Simulation summary

Compound & Space group & System & Functional & Remark & E$_{form}$ [eV/atom] & expt. \\
\hline
Ir2Pt2GeSi3 & Pm & - & LAK & doubtful: it includes the strain energy of another functional's geometry & -0.6 & - \\
ordered Na$_{0.5}$K$_{0.5}$NbO$_3$ & R3, rhombohedral & - & GGA-PBE & doubtful: it includes the strain energy of another functional's geometry & -2.4 & - \\
CrSe (chromium(II) selenide) & F$\bar{4}$3m, cubic & - & PET-OMat-S (machine-learned potential) & - & -0.2 & - \\
In$_2$ZnGeO$_6$ & P$\bar{6}$m2, hexagonal & - & r²SCAN & - & -1.6 & - \\
AuPt$_2$Fe & P4/mmm, tetragonal & - & GGA-PBEsol & not the ground state & 0.0 & - \\
NiPtFeMn & P3m1, trigonal & - & revPBE & doubtful: it includes the strain energy of another functional's geometry & 0.1 & - \\
NiCoIrSi$_6$ & Imm2, orthorhombic & - & DFT-LDA & - & -0.6 & - \\
Zn$_2$HgS$_2$Se & Imm2, orthorhombic & - & PW91 & - & -0.6 & - \\
Hf$_2$LaKO$_6$ & P4/mmm, tetragonal & - & MACE-MPA-0+D3(BJ) (machine-learned potential) & - & -3.5 & - \\
Sn$_2$AuNi$_2$Cu & P$\bar{3}$m1, trigonal & - & PET-OMat-S (machine-learned potential) & - & -0.1 & - \\
InGaAsN & R3m, rhombohedral & - & PET-OMAD-S (machine-learned potential) & - & 0.2 & - \\
AgCr$_2$Te$_4$ & Fd$\bar{3}$m, cubic & - & revTPSS & doubtful: it includes the strain energy of another functional's geometry & -0.2 & - \\
MgZnAs2O7 & C2 & C2 order with 33% unlike pairs & PBEsol+D3 & doubtful: it includes the strain energy of another functional's geometry & -1.6 & - \\
ScInSe$_3$ & P6$_3$/mmc, hexagonal & - & SevenNet-0 (machine-learned potential) & - & -1.0 & - \\
Ge$_2$CO$_6$ & C2, monoclinic & - & MACE-MPA-0+D3(BJ) (machine-learned potential) & - & -1.6 & - \\
Ni$_3$Co$_3$Cu$_2$ & P4mm, tetragonal & - & GGA-PBEsol & doubtful: it includes the strain energy of another functional's geometry & 0.1 & - \\
Sc2ZnSn & P4/mmm & - & SevenNet-l3i5 (machine-learned potential) & doubtful: it relaxed to a cell whose proportions differ from the given one's by over 8% & -0.5 & - \\
KNaO & F-43m & - & GGA-PBE & - & -1.0 & - \\
AgAlS2 & P3m1 & - & PBE+D3(BJ) & - & -0.8 & - \\
YScIn4N6 & Cm & - & DFT-LDA & doubtful: it includes the strain energy of another functional's geometry & -0.7 & - \\
Pb$_3$Se$_2$Te & C2/m, monoclinic & C2/m order & rev-vdW-DF2 & doubtful: it includes the strain energy of another functional's geometry & -0.5 & - \\
MnSn$_2$O$_4$ & Fmmm, orthorhombic & - & GGA-PBEsol & - & -1.3 & - \\
Hf$_2$SrSnO$_6$ & Pmm2, orthorhombic & - & GGA-PBEsol & doubtful: it includes the strain energy of another functional's geometry & -3.1 & - \\
PbHfO$_3$ (lead hafnate) & Imma, orthorhombic & - & GGA-PBE & - & -2.6 & - \\
SnZnGe$_2$O$_7$ & C2, monoclinic & - & GGA-PBEsol & - & -1.6 & - \\
Al$_3$PAsSb & P3m1, trigonal & - & GGA-PBEsol & - & -0.3 & - \\
GdGa$_3$O$_6$ & Cm, monoclinic & - & MACE-MPA-0 (machine-learned potential) & - & -2.3 & - \\
nevskite (bismuth monoselenide) & P$\bar{3}$m1, trigonal & - & PET-OMat-S (machine-learned potential) & doubtful: it includes the strain energy of another functional's geometry & -0.3 & formation enthalpy = -46.1 kJ/mol (298.15 K) \\
Co$_3$Rh & P$\bar{6}$m2, hexagonal & - & GGA-PBE & - & 0.1 & - \\
BaSeO$_4$ (barium selenate) & F$\bar{4}$3m, cubic & - & r²SCAN & doubtful: it includes the strain energy of another functional's geometry & -1.7 & BaSeO4 (Pnma): formation enthalpy = -1144 kJ/mol (298.15 K, calorimetry of Selivanova et al.) \\
ordered Ba$_{0.5}$Sr$_{0.5}$ZrO$_3$ & P4/mmm, tetragonal & - & GGA-PBEsol & - & -3.4 & - \\
Ga$_2$InAs$_3$ & P3m1, trigonal & - & optB88-vdW & - & -0.3 & - \\